Compound & Symmetry & System & observed & Functional & Remark & Result \\
\hline
As5 Ga3 In3 P1 & R3 & - & - & MACE-MPA-0 (machine-learned potential) & - & isotropic shear modulus μ (Hill approximation) 26.22 GPa; E_VRH 67.83 GPa; C11 89.06 GPa; C12 42.61 GPa; C13 28.13 GPa; C33 117.3 GPa \\
B1 Hf1 Ir6 Zr1 & F-43m & +1.5% isotropic strain within the (001) plane & - & AM05 & - & D(E) averaged from about 0.2 eV below to about 0.2 eV above E_F 0.404 states/eV per atom \\
Mg2 O6 Ti1 Zr1 & R3 & +1% isotropic strain within the (11-20) plane & - & PBEsol & - & lowest photon energy hν with α ≥ 10 μm⁻¹ 3.770 eV; reflectance (589 nm) 16.33 %; refractive index at 589 nm 2.357; extinction coefficient at 589 nm 0.000; refractive index at 193 nm 2.149; extinction coefficient at 193 nm 1.171 \\
Al1 Rh4 Sc2 Zn1 & R-3m & - & - & r2SCAN & - & C33 281.2 GPa; C44 78.09 GPa; ν_H 0.302; longitudinal acoustic velocity (polycrystalline average) 5.778 km/s; polycrystalline transverse sound velocity 3.075 km/s; Debye temperature (elastic) 416.8 K \\
monoclinic AgCNS & - & -0.5% isotropic strain within the (100) plane & unstrained AgCNS (C2/c): volume 17.71 Å³/atom (diffraction) & r2SCAN & - & average volume per atom 18 Å³/atom \\
Fe1 Nb1 Ti3 & C2/m & P = 2 GPa & - & PBEsol & - & D(E) averaged from about 0.2 eV below to about 0.2 eV above E_F 1.016 states/eV per atom \\
N1 Ni6 & P-31m & - & - & MACE-MPA-0 (machine-learned potential) & - & isotropic shear modulus μ (Hill approximation) 84.34 GPa; E_VRH 223.2 GPa; C11 340.2 GPa; C12 155.3 GPa; C13 143.3 GPa; C33 333.1 GPa \\
Li2 Nb1 O6 Ta1 & Imm2 & - & - & PBEsol & - & electron effective mass 0.53 m0 \\
Hf1 Po1 & F-43m & - & - & HISS+SOC & doubtful: it includes the strain energy of another functional's geometry & energy relative to the NiAs-type phase 864.6 meV/atom \\
K3NiO2 & P42/mnm & - & - & LDA+SOC & - & D(E) averaged from about 0.4 eV below to about 0.4 eV above E_F 0.483 states/eV per atom; maximum local spin moment 0.740 μB; magnitude of the largest atomic orbital magnetic moment 0.086 μB \\
FePd4Ni4 & I4/mmm & +1.5% biaxial strain in the (110) plane & - & BEEF-vdW & - & calculated energy band gap 0.0 eV \\
Fe2Al2Si & P-3m1 & - & - & MACE-MPA-0 (machine-learned potential) & - & minimum optical phonon frequency ω_min at the Γ point (imaginary modes negative) 149.8 cm^-1 \\